Computed values

SrTlCl3 (space group Cmcm, #63); r²SCAN+rVV10; distance to the next valence band: 0.28 eV
Ni3O5B (space group Pbam, #55); r²SCAN+U; mean Bader basin volume (Ni): 8.2 Å³; mean Bader basin volume (B): 1.5 Å³; mean Bader basin volume (O): 11.2 Å³
PtCrTaO6 (space group P42nm); r²SCAN+U; electrons per atom (filled shells, Pt 5d): 7.6; band centre from the valence band top (filled shells, Pt 5d): -4.03 eV; electrons per atom (filled shells, Cr 3d): 4.0; band centre from the valence band top (filled shells, Cr 3d): -2.53 eV; electrons per atom (filled shells, Ta 5d): 2.3; band centre from the valence band top (filled shells, Ta 5d): -5.02 eV
Ca3UNp2N6 (space group C2/m); r²SCAN; mean Bader charge (Ca): 1.45 e; mean Bader charge (U): 2.25 e; mean Bader charge (Np): 1.98 e; mean Bader charge (N): -1.76 e
FeSi2 (space group C2/m, #12); r²SCAN; volume: 12.0 Å³ per atom [experimental value: FeSi2 (P4/mmm): volume 12.88 Å³/atom (diffraction)]
ScNi2Sn (space group P63/mmc); r²SCAN; mean interband ε2 from 800 to 2500 nm: 26
CaMgAuAl (space group Amm2); r²SCAN; states at Fermi level with spin-orbit coupling: 0.35 per eV per atom
Ag3Zn7Ga (space group P3m1); r²SCAN; states at the Fermi level per eV per atom of its element (Ag 4d): 0.030; states at the Fermi level per eV per atom of its element (Zn 3d): 0.008; states at the Fermi level per eV per atom of its element (Ga 4s): 0.088; states at the Fermi level per eV per atom of its element (Ga 4p): 0.33